Calculated properties

Calculations on AsBiO4 [P21/m, monoclinic] with hybrid DFT (HSE06) yield a volume of 15.3 Å³/atom. Measurements on AsBiO4 (P21/c) find a volume of 13.35 Å³/atom (diffraction).